Calculated properties

1. Be3CuO4 (space group Amm2): PBE net spin moment 0.1 Bohr magnetons per atom
2. IrRh2Co9 (space group P-62m), +0.75% biaxial strain in the (0001) plane: PBE net spin moment 1.4 Bohr magnetons per atom
3. ε-V<sub>2</sub>LiO<sub>5</sub>: PBEsol net spin moment 0.1 Bohr magnetons per atom
4. CdMn3Te4 (space group P-3m1), at 3 GPa: PBE net spin moment 0.6 Bohr magnetons per atom
5. ruthenium palladium cobalt silicide (RuPd<sub>2</sub>Co<sub>3</sub>Si<sub>3</sub>) (space group Amm2): PBEsol net spin moment 0.2 Bohr magnetons per atom
6. Ni-Fe compound NiFe (space group R-3m): r2SCAN net spin moment 0.0 Bohr magnetons per atom; vs experimental value: Fe0.5Ni0.5 (alloy, Fm-3m): saturation moment per atom = 1.65 μB (magnetisation)
7. MgV2O4 (space group Imma): PBEsol net spin moment 0.6 Bohr magnetons per atom
8. lithium cobalt manganese oxide (LiCoMnO<sub>4</sub>) (space group Imma): PBE+U net spin moment 0.4 Bohr magnetons per atom
9. RbNaNiF4 (space group I4mm), on the lattice of KNaNiF4: vdW-DF-cx net spin moment 0.3 Bohr magnetons per atom
10. Fe7Co (space group P2/m), -1% uniaxial strain along [010]: PBEsol net spin moment 2.2 Bohr magnetons per atom
11. cadmium chromium germanide (Cd<sub>2</sub>CrGe<sub>2</sub>) (space group Imm2): PBEsol net spin moment 0.7 Bohr magnetons per atom
12. Fe-Pt-Ni compound FePtNi<sub>6</sub> (space group Cmcm), +1.5% biaxial strain in the (010) plane: PBEsol net spin moment 0.9 Bohr magnetons per atom
13. strontium ruthenium niobium oxide (Sr<sub>2</sub>RuNbO<sub>6</sub>) (space group C2/m), -1.6% biaxial strain in the (001) plane: PBEsol net spin moment 0.1 Bohr magnetons per atom
14. manganese nickel zinc germanide (Mn<sub>2</sub>Ni<sub>4</sub>ZnGe) (space group C2/m): LDA net spin moment 1.0 Bohr magnetons per atom
15. cobalt boride (Co<sub>4</sub>B<sub>3</sub>) (space group C2/c), at 10 GPa: rev-vdW-DF2 net spin moment 0.0 Bohr magnetons per atom
16. calcium indium chromium oxide (Ca<sub>2</sub>InCrO<sub>5</sub>) (space group Ima2): r2SCAN net spin moment 0.0 Bohr magnetons per atom